- Ba2Nb2O5N in Cmcm: DFT-r2SCAN D_calc 6.40 g/cm³, energy relative to competing phases 30 meV per atom, E_coh 6.41 eV atom⁻¹, electronic density of states at the Fermi level N(EF) 0.19 per eV per atom
- Ba2Sr6AlV3O16 in P-1: r2SCAN+U formation enthalpy -3.0 eV atom⁻¹
- Li4Ca3Si2N6 in C2/c: PBEsol ΔSCF, scaled to measurement estimated lowest 4f→5d absorption energy of Ce³⁺ 1.72 eV
- ZrAlCN in P3m1, neutral vacant nitrogen site (Va_N): DFT-r2SCAN total magnetic moment difference (cell with one vacancy minus perfect cell) 0.67 Bohr magnetons
- Al3BO6 in Pnma, (101) surface: DFT-r2SCAN ionization potential 7.0 eV
- carborundum in P-6m2: DFT-r2SCAN formation enthalpy -0.2 eV atom⁻¹; vs experiment: SiC (phase not stated): formation enthalpy = -65.3 kJ/mol, or -0.338 eV/atom (298 K)
- zinc monosulfide in Pa-3: DFT-r2SCAN formation enthalpy -0.8 eV atom⁻¹; vs experiment: ZnS (zincblende, F-43m): formation enthalpy = -206 kJ/mol (298.15 K)
- ReTeS in F-43m: r2SCAN+rVV10 formation enthalpy -0.4 eV atom⁻¹
- Cu2Al in P6_122, (11-20) facet: DFT-r2SCAN specific surface energy 1.4 J m-2
- Sr2PaN3 in C2/m: r2SCANh magnetic moment 0.0 μ_B/atom
- NaMg2GaTe4 in Pc, (010) facet: r2SCAN+rVV10 specific surface energy 0.3 J m-2
- TaCu3Po4 in P-43m: DFT-r2SCAN formation enthalpy -0.1 eV atom⁻¹
- ZrCu2As2 in P-3m1, (01-11) surface, slab: large: BEEF-vdW, on RPBE's structures energy of adsorption Ead of hydrogen at the BEEF-vdW level 0.56 eV, BEEF-vdW adsorption energy of CO -0.72 eV, ΔE_H* − ΔE_CO* (BEEF-vdW) 1.29 eV
- NaLi2Sb in Fm-3m: QSGW with the vertex quasiparticle band gap from QSGW including vertex corrections 1.84 eV, Eg^dir (QSGW + vertex) 2.94 eV
- Na2ZnH2Te in Pnma, neutral vacant zinc site (Va_Zn), Zn-rich growth conditions: r2SCAN+rVV10 formation energy E_f 0.7 eV
- barium bismuth oxide in P-1: DFT-HSE06 computed Eg (direct) 1.67 eV
- Co2MnSn in Fm-3m, elements: metals: DFT-r2SCAN energy cost of the most favourable interchange of two atoms of different species 0.79 eV
- diindium pentatelluride in I4/m: r2SCAN+rVV10 computed VBM–CBM gap 1.2 eV
- PtGe2O6 in P4_2/mnm: DFT-r2SCAN shear modulus G 123 GPa, Young's modulus 318 GPa
- Bi2MgO4 in P4_2/mbc: DFT-r2SCAN formation enthalpy -1.8 eV atom⁻¹
- Mg9Zn10SnTe20 in I-4, (310) facet: DFT-r2SCAN specific surface energy 0.3 J m-2
- Tl2Cr3O12 in C2/c: r2SCAN+U formation enthalpy -1.3 eV atom⁻¹
- Ca3FeAlSi3O12 in Ia-3: r2SCAN+U volume 11 A^3/atom
- Hf5CO8 in P-3m1: DFT-r2SCAN bulk modulus B 260 GPa
- Zn8TlAl7As8S8 in R3m: r2SCANh magnetic moment 0.0 μ_B/atom
- LiAg24Ca7F48 in Cm: DFT-HSE06 (remark: the magnetic order is undecided) magnetic moment 0.1 μ_B/atom
- Rh3Zn2P in P4_132: DFT-r2SCAN volume 14 A^3/atom
- B2 NiSi in Pm-3m, (221) surface, no spin: DFT-r2SCAN specific surface energy 0.5 J m-2
- Cs2Zr4O9 in R-3m: r2SCAN+rVV10 D_calc 4.81 g/cm³, E_coh 6.71 eV atom⁻¹
- α-CsCl in Pm-3m: r2SCAN+rVV10 bulk modulus B 21 GPa; vs experiment: bulk modulus = 18.2 GPa (isothermal, zero pressure)
- HfTa3C4 in Pm-3m, (100) facet: DFT-r2SCAN r2SCAN energy change on adsorption of NH3 without dissociation -0.93 eV
- Cu3GaAl8O15 in Cm: DFT-r2SCAN D_calc 4.53 g/cm³, E_coh 5.87 eV atom⁻¹